Computed values

TiV₂NbO₈ in Cmm2, orthorhombic / LAK / calculated band gap: 0.00 eV
Ag2TaNbO6 in R3 / PBEsol / calculated band gap: 1.72 eV
GeSi2 in P3m1 / PBE0 / calculated band gap: 1.96 eV
Y5Sb3 in P63/mcm, +1% uniaxial strain along [1-100] / LDA / calculated band gap: 0.00 eV
Ti₃MoN₂ in Imm2, orthorhombic / revTPSS / calculated band gap: 0.00 eV
Ga₅AlSb₆ in P3m1, trigonal / HSE06 / calculated band gap: 0.93 eV
Sc₃InGa₂N₆ in C2/m, monoclinic, C2/m ordering, 40% unlike pairs / HSE06 / calculated band gap: 2.83 eV
L12 MnNi₃, -1.5% biaxial strain parallel to (001) / LDA / calculated band gap: 0.00 eV [experiment: unstrained MnNi3 (ordered fcc, Pm-3m): band gap 0 eV (metallic, no gap)]
thallium bismuth sulfide in R-3m, rhombohedral, pressure: 2 GPa / r²SCAN / calculated band gap: 0.57 eV [experiment: TlBiS2 (R-3m) at ambient pressure: band gap 0.4 eV]
Pb₂HfSnO₆ in Fm-3m, cubic, pressure: 4.5 GPa / HSE06@PBE / calculated band gap: 3.73 eV
HfTiCo₃GeSi₃ in Pm, monoclinic / LAK / calculated band gap: 0.00 eV
ordered TaGa₀.₅Al₀.₅ in Pmmm, orthorhombic, -2.25% biaxial strain parallel to (001) / rSCAN / calculated band gap: 0.00 eV
HfTiO4 in P-4m2 / GW (G0W0@PBE) / calculated band gap: 3.95 eV [experiment: HfTiO4 (orthorhombic, Pbcn): optical gap 3.42 eV (film, as deposited, indirect allowed transition, XPS Hf:Ti 0.48:0.52, optical absorption)]
ordered Cs₀.₅K₀.₅Cl in R-3m, rhombohedral, +1% biaxial strain parallel to (0001) / PBE0@PBE / calculated band gap: 7.07 eV
delafossite silver indium oxide in R-3m, rhombohedral, (0001) biaxial strain, ε∥ = +1%, ε⊥ = 0 / LAK / calculated band gap: 0.95 eV [experiment: unstrained AgInO2 (3-layer polytype, R-3m): band gap 2.05 eV (powder, diffuse reflectance)]
Ag3AsSe3 in R3c, -3% biaxial strain in the (0001) plane / PBE / calculated band gap: 0.59 eV
Mo₂SSe₂Te in P3m1, trigonal, (0001) biaxial strain, ε∥ = +1.5%, ε⊥ = 0 / HSE06@PBE / calculated band gap: 0.81 eV
In₃GaAs₃Sb in Pmm2, orthorhombic, lattice parameters set to In₃GaP₃Sb values / SCAN / calculated band gap: 0.00 eV
GaAl2N3 in Immm / GW (G0W0@PBE) / calculated band gap: 3.82 eV [experiment: GaAl2N3 (alloy, P63mc): band gap 4.87 eV (film, optical transmittance and reflectance)]
CaSe2 in I4/mmm, +1% uniaxial strain along [001] / HSE06@PBE / calculated band gap: 0.89 eV
Se₅Te in C2, monoclinic, +3% biaxial strain parallel to (010) / LDA (remark: doubtful: the gap is so narrow that the bands may be crossed or inverted) / calculated band gap: 0.09 eV
AlCoPtNi in Pmmm, orthorhombic, -2% uniaxial strain parallel to [001] / LDA / calculated band gap: 0.00 eV
SrSn₂O₃ in P2₁/m, monoclinic / PBE / calculated band gap: 1.37 eV
Zr₄CoIr₃Sb₄ in P-43m, cubic, lattice parameters set to Ti₄CoIr₃Sb₄ values / LAK / calculated band gap: 1.57 eV
PbGeO₂ in Cmc2₁, orthorhombic / HSE06@PBE / calculated band gap: 2.31 eV
RuPt2Ni in P4/mmm, -1.2% uniaxial strain along [110] / PBEsol / calculated band gap: 0.00 eV
ZnCdV2O7 in C2, C2 order with 33% unlike pairs / HSE06 / calculated band gap: 3.71 eV
ordered MnS₀.₅Te₀.₅ in R-3m, rhombohedral, +2.4% uniaxial strain parallel to [0001] / PBE / calculated band gap: 0.00 eV
ordered Sn₀.₇₅Ge₀.₂₅Te, free-standing 2D crystal / HSE06@PBE / calculated band gap: 0.70 eV
orthorhombic copper monoselenide / MS2 / calculated band gap: 0.00 eV
Be₃ZnO₄ in I-42m, tetragonal / PBE0@PBE / calculated band gap: 7.07 eV
titanium tetrabromide in C2/c, monoclinic / PBE+D3(BJ) / calculated band gap: 1.64 eV